How well do first-principles methods describe C24H18NPS (P-1)?

Volume. In the lab it is 10.67 Å³/atom (293 K, diffraction). Calculations give 10.67 Å³/atom with MACE-MPA-0+D3(BJ) (machine-learned potential) and 10.16 Å³/atom with rVV10.